First-principles data

Calculations on ScInGa$_2$O$_6$ [R3] (at 12 GPa) with MACE-MPA-0 (machine-learned potential) yield a volume of 10 Å³ per atom.
With PBE+D3(BJ), we obtain for BiSbSTe$_2$ [R3m] a volume of 29 Å³ per atom.
With SevenNet-l3i5 (machine-learned potential), we obtain for MAX-phase Ti$_2$CGe a volume of 13 Å³ per atom.
Calculations on 4H-SiC (started as P63mc) with DFT-PBEsol yield a volume of 10 Å³ per atom. In the lab, SiC (R3m) shows a volume of 10.36 Å³/atom (diffraction).
With PBE+D4, we obtain for Mg$_3$ZnO$_4$ [Pm$\bar{3}$m] a volume of 10 Å³ per atom.
Calculations on Hg$_2$AuBi [F$\bar{4}$3m] with DFT-PBE yield a volume of 25 Å³ per atom.
Calculations on Pb$_2$Ga$_2$Te$_5$ [P$\bar{3}$m1] with DFT (LDA) yield a volume of 29 Å³ per atom.
With DFT-PBE, we obtain for Cu2H2OS [Pm] (+0.8% biaxial strain in the (001) plane) a volume of 12 Å³ per atom.
Calculations on KCuH$_3$ [Pm$\bar{3}$m] with PET-OMat-S (machine-learned potential) yield a volume of 10 Å³ per atom.
Calculations on Ag$_6$Cr$_2$O$_8$BrCl [P4mm] with DFT (LDA) yield a volume of 15 Å³ per atom.
Calculations on Hf$_4$S$_7$Se [P3m1] with MACE-MPA-0+D3(BJ) (machine-learned potential) yield a volume of 22 Å³ per atom.
With DFT-PBE, we obtain for In [Fm$\bar{3}$m] a volume of 27 Å³ per atom. In experiments on In (I4/mmm), the volume is 26.14 Å³/atom (diffraction).
With DFT-PBEsol, we obtain for CoAuNi$_2$Si$_4$ [Pm] (-3% biaxial strain in the (001) plane) a volume of 12 Å³ per atom.
With PBE+D3(BJ), we obtain for Ca6Bi3Br2Cl [P31m] a volume of 35 Å³ per atom.
Calculations on AlSb [F-43m] with PBE+D3(BJ) yield a volume of 29 Å³ per atom. Experimentally, AlSb (F-43m) has a volume of 28.86 Å³/atom (diffraction).
Calculations on GaSn [Imm2] (+2% biaxial strain in the (001) plane) with SevenNet-l3i5 (machine-learned potential) (remark: doubtful: it relaxed to a cell whose proportions differ from the given one's by over 8%) yield a volume of 24 Å³ per atom.
With DFT-PBE, we obtain for CdBe$_3$S$_2$Se$_2$ [P3m1] a volume of 19 Å³ per atom.
Calculations on hexagonal La$_2$O$_3$ (-1% uniaxial strain along [0001]) with PBE+D3(BJ) yield a volume of 16 Å³ per atom. Experiment gives unstrained La2O3 (Ia-3) a volume of 18.62 Å³/atom (diffraction).
With PET-OMat-S (machine-learned potential), we obtain for Ga$_3$O$_4$ [Fd$\bar{3}$m] a volume of 11 Å³ per atom.
With DFT-PBEsol, we obtain for NiCo9Al2 [P-3m1] (at 2.5 GPa) a volume of 11 Å³ per atom.
Calculations on InBP$_2$ [P$\bar{4}$m2] with SevenNet-0 (machine-learned potential) yield a volume of 18 Å³ per atom.
With Tersoff (force field), we obtain for GeSi$_5$ [P3m1] (+1% uniaxial strain along [0001]) a volume of 21 Å³ per atom.
With PET-OMAD-S (machine-learned potential), we obtain for CsPbClBr$_2$ [P4/mmm] (at 1.5 GPa) a volume of 37 Å³ per atom.
With MACE-MPA-0 (machine-learned potential), we obtain for GeTiO3 [Pm-3m] a volume of 12 Å³ per atom.
With MACE-MPA-0 (machine-learned potential), we obtain for wurtzite GaAs [P63mc] (-2% biaxial strain in the (10-10) plane) a volume of 23 Å³ per atom. When unstrained GaAs (F-43m) is measured, the volume is 22.59 Å³/atom (diffraction).
Calculations on FeS [P6$_3$/mmc] with DFT-PBE yield a volume of 12 Å³ per atom. In experiments on FeS (P-62c), the volume is 15.10 Å³/atom (diffraction).
Calculations on SmNiP [P6$_3$/mmc] with DFT-PBE yield a volume of 18 Å³ per atom.
Calculations on NaICl$_2$ [R$\bar{3}$m] with DFT (LDA) yield a volume of 27 Å³ per atom.
Calculations on wurtzite BeTe (-0.75% biaxial strain in the (0001) plane) with DFT-PBEsol yield a volume of 22 Å³ per atom.
Calculations on TiWO$_5$ [Pmn2$_1$] with PET-OMAD-S (machine-learned potential) yield a volume of 13 Å³ per atom.
With EAM (force field), we obtain for WTa$_2$ [Fmmm] a volume of 17 Å³ per atom.
With GFN1-xTB (tight binding), we obtain for B$_6$N$_5$As [Cm] a volume of 7 Å³ per atom.